Computed values

| Formula | Space group | System | Theory | Remark | Result | experiment |
|---|---|---|---|---|---|---|
| TaMo3Se8 | Pm | - | r2SCAN+rVV10 | - | lattice constant a 6.705 Å; lattice constant b 3.354 Å; lattice constant c 11.61 Å | - |
| Pt2Ni | I4/mmm | - | PBEsol | - | density of states within about 0.2 eV of the Fermi level 1.506 states/eV per atom; mean Fermi velocity 3.478 10⁵ m/s; spin polarisation near the Fermi level -36.61 %; largest spin moment on one atom 0.796 μB | - |
| CsMnAs | P4/nmm | Al_Mn defect, 1 out of 8 | SOGGA11 | doubtful: it includes the strain energy of another functional's geometry | substitution energy -0.60 eV | - |
| Co4PdNi | P3m1 | (11-20) facet, 6.3-Å-thick slab | HSE06 | doubtful: it includes the strain energy of another functional's geometry | surface energy 1.56 J/m² | - |
| Y3ScO6 | R-3 | P_O defect (site 2 of 2), 1 out of 24 | r2SCAN+rVV10 | - | substitution energy 7.00 eV | - |
| D024 ZrPd3 | P63/mmc | - | PET-OMat-S (machine-learned potential) | - | energy of formation -0.82 eV per atom | formation enthalpy = -338 kJ/mol |
| Zr4NbC5 | I4/mmm | W_Nb defect, 1 out of 5 | SG4 | - | density of states within about 0.4 eV of the Fermi level 0.240 states/eV per atom | - |
| Fe4Ru8MgInGa2 | I4/mmm | - | MACE-MPA-0 (machine-learned potential) | - | transverse speed of sound in a polycrystal 3.103 km/s; elastic Debye temperature 427.8 K | - |
| Zr2Ta3Ir | P63/mmc | (10-10) surface, 14.3 Å film | r²SCAN | - | surface energy 2.52 J/m² | - |
| ordered Mg0.5Hg0.5SnAs2 | I-4 | In_Sn defect (site 1 of 2), 1 out of 8 | HSE06 | - | theoretical widest gap near the Fermi level 0.425 eV; theoretical gap between filled and empty levels 0.000 eV | - |
| niobium gallium carbide MAX phase | P63/mmc | Pb_Ga defect, 1 out of 8 | optPBE-vdW | - | density of states within about 0.4 eV of the Fermi level 0.440 states/eV per atom | - |
| tin ditelluride | P-3m1 | - | optPBE-vdW | - | volume 32.6 Å³ per atom | - |